DFT results

Q: What does r2SCAN meta-GGA give for Zr₄P₄S (I4/m)?
A: The mass per unit volume is 4.80 g/cm^3, the E_hull (compound itself excluded from the hull) is 61 meV/atom, the cohesive energy per atom is 5.83 eV atom⁻¹ and the Fermi-level density of states is 0.29 per eV per atom.

Task: estimate the r2SCAN+rVV10, averaged at 300 K result for Bi₃O₂SI₃ (P4mm).
Answer: average effective mass of holes 0.53 m_e

Q: What does r2SCAN meta-GGA give for Li2O (Fm-3m)?
A: The G-modulus is 76 GPa and the Young's modulus of elasticity is 177 GPa.
In the lab, it shows a Young's modulus of 140 GPa (ceramic).

Task: estimate the r2SCAN meta-GGA result for W₂ReOs₄SiB₂ (P4/mbm).
Answer: enthalpy of formation -0.25 eV atom⁻¹

Q: What does r2SCAN, of the electrons alone, at long wavelengths give for Ta₂O₅ (tantalum pentoxide) (I4̄)?
A: The refractive index n is 2.149 and the birefringence Δn is 0.057.
As measured, Ta2O5 (phase not stated) has a refractive index of 2.28 (at 400 nm).

Task: estimate the Boltzmann equation in PET-MAD (on a structure that the potential relaxed and DFT didn't) result for NaCo₂AuO₄ (P6̄m2) (temperature: 300).
Answer: orientationally averaged κ_ph at T = 300 K from the BTE with MLIP force constants 36.90 W m-1 K-1, lattice thermal conductivity along the most conductive direction at 300 K from the Boltzmann transport equation with a machine-learned potential 52.40 W m-1 K-1, smallest eigenvalue of κ_lat (ML potential, phonon BTE, T = 300 K) 5.80 W m-1 K-1, ratio of maximum to minimum directional lattice thermal conductivity at 300 K from the Boltzmann transport equation with a machine learning interatomic potential 8.96, mean lattice contribution to the thermal conductivity at 300 K with all elements monoisotopic (Boltzmann equation, machine-learnt potential) 36.90 W m-1 K-1 and avg. phonon linewidth/frequency (300 K, BTE, ML potential) 0.6 %

Q: What does r2SCAN meta-GGA give for TlFe₃Te₃ (P2₁/m)?
A: The maximum on-site magnetic moment is 3.04 Bohr magnetons, the magnetization is 0.00 T, the absolute DOS spin polarization at E_F is 0.0 % and the energy gain of the FM state over the most stable alternative spin configuration is -5 meV per magnetic atom.

Q: What does at 0 K, r2SCAN give for NaCaIrH₆ (F4̄3m)?
A: The maximum r_ij^S is 3.80 pm/V, the clamped Pockels figure of merit n³r maximised over direction is 26.6 pm/V and the largest clamped electro-optic figure of merit n³r/ε with ε along the field is 3.26 pm/V.

Q: What does r2SCAN meta-GGA give for LaY (P-6m2)?
A: The V/N is 35.6 Å^3/atom.

Task: estimate the DFT (PBEsol) result for Mg2PtCd (Fm-3m).
Answer: mass per unit volume 8.56 g/cm^3 and Fermi-level density of states 0.29 per eV per atom

Q: What does r2SCAN meta-GGA give for Re₅RuB₂ (Cm)?
A: The calculated electronic band gap is 0.00 eV.

Q: What does full matrix elements in PBEsol, on HSE06's bands give for BeICl (Cmmm) (carriers: holes)?
A: The hole mobility calculated with full matrix elements is 16 cm2/V·s.

Task: estimate the PBEsol, quasi-harmonic to first order result for Sr₂TiNbO₆ (I4/m).
Answer: PBEsol coefficient of linear thermal expansion (CLTE) at 300 K, averaged over the three axes 9.9 10⁻⁶/K, linear thermal expansivity α averaged from 300 K to 1000 K using the PBEsol functional 11.2 10⁻⁶/K and mode-averaged Grüneisen parameter at 300 K calculated with the PBEsol functional 1.88

Task: estimate the PBEsol, fully quasi-harmonic result for LiNbB₄ (P6/mmm).
Answer: full-QHA α_V/3 at 300 K (PBEsol) 9.3 10⁻⁶/K

Task: estimate the r2SCAN meta-GGA result for K₃SbS₄ (potassium thioantimonate) (R3c).
Answer: net magnetic moment μ 0.00 μ_B/atom

Q: What does r2SCAN meta-GGA give for B₆As (boron subarsenide) (R3̄m)?
A: The V/N is 9.2 Å^3/atom.

Task: estimate the HSE06 hybrid DFT result for Y₂O₂(CN₂) (yttrium oxycyanamide) (P3̄m1).
Answer: calculated minimum direct band gap 5.23 eV

Q: What does r2SCAN meta-GGA give for Lu₅(BO₃)₃(CO₃)₃ (P3)?
A: The V/N is 12.5 Å^3/atom.

Task: estimate the r2SCAN meta-GGA result for NaAgY₂S₄ (P2/m).
Answer: V/N 22.0 Å^3/atom

Task: estimate the Slack's formula on r2SCAN's elastic constants result for NdAgTe₂ (P2₁2₁2).
Answer: κ_lat at 300 K from Slack's equation 0.8 W m-1 K-1

Q: What does r2SCAN meta-GGA give for AcTaO₄ (P2₁/c)?
A: The optical dielectric constant is 4.52, the frequency of the softest optical mode at the Brillouin-zone center is 42 cm^-1, the highest Γ-point phonon frequency including LO–TO splitting is 867 cm^-1 and the average frequency of the IR-active modes is 138 cm^-1.

Task: estimate the G0W0 with spin-orbit coupling result for Sr₂Sb₂O₂Se₃ (C2/m).
Answer: calculated electronic band gap 1.43 eV
As measured, Sr2Sb2O2Se3 (P21/c) has an optical gap of 1.72 eV (at an unstated temperature, by diffuse reflectance, on a powder).

Task: estimate the r2SCAN meta-GGA result for Ca2NiCd (Cmcm).
Answer: mass per unit volume 4.28 g/cm^3, E_hull (compound itself excluded from the hull) 161 meV/atom, cohesive energy per atom 2.56 eV atom⁻¹ and Fermi-level density of states 0.67 per eV per atom

Task: estimate the optB86b-vdW result for AgAuCl4 (C2/c).
Answer: net magnetic moment μ 0.00 μ_B/atom

Q: What does r2SCAN meta-GGA give for CaAuSb (P6₃/mmc)?
A: The mass per unit volume is 7.74 g/cm^3, the E_hull (compound itself excluded from the hull) is 6 meV/atom, the cohesive energy per atom is 3.60 eV atom⁻¹ and the Fermi-level density of states is 0.03 per eV per atom.

Task: estimate the r2SCAN+rVV10 result for Sr3H4S5 (P-3m1).
Answer: net magnetic moment μ 0.00 μ_B/atom

Q: What does r2SCAN, harmonic give for ThZr₂B₆ (P6/mmm)?
A: The lowest optical phonon frequency ω_opt(Γ) in r2SCAN (< 0 if imaginary) is 116 cm^-1, the highest Γ-point phonon frequency without LO-TO splitting (r2SCAN) is 741 cm^-1, the min. cell-doubling phonon freq. (r2SCAN, imaginary as negative) is 66 cm^-1, the max. imag. phonon freq. (r2SCAN, listed as negative, 0 if none) is 0 cm^-1, the max. phonon freq. (r2SCAN) is 745 cm^-1 and the average phonon frequency (r2SCAN) is 449 cm^-1.

Task: estimate the r2SCAN+rVV10 result for V₂Mo₂O₁₁ (C2/m).
Answer: enthalpy of formation -2.25 eV atom⁻¹

Q: What does r2SCAN meta-GGA give for LiCu₂VO₄ (I4̄2m)?
A: The enthalpy of formation is -1.75 eV atom⁻¹.

Q: What does r2SCAN meta-GGA give for Li₂Be₂AsP (P4/nmm)?
A: The enthalpy of formation is -0.62 eV atom⁻¹.

Q: What does r2SCAN+rVV10 give for SnNb₂O₆ (tin niobate) (C2/c)?
A: The enthalpy of formation is -2.64 eV atom⁻¹.

Q: What does PBEsol, Reuss's bound at 300 K give for Cu₃Si₅P₈ (C2)?
A: The bulk modulus in the Reuss approximation at 300 K calculated with the PBEsol functional is 101.2 GPa.